Computed values

Q: What does DSH+SOC give for BiNbO4 (C2/c)?
A: The calculated electronic band gap is 3.95 eV.
Experimentally, BiNbO4 (Pnna) has a band gap of 3.08 eV (powder, diffuse reflectance).

Task: estimate the r²SCAN result for In₅AgLa (P4/mmm).
Answer: ΔH_f -0.36 eV atom⁻¹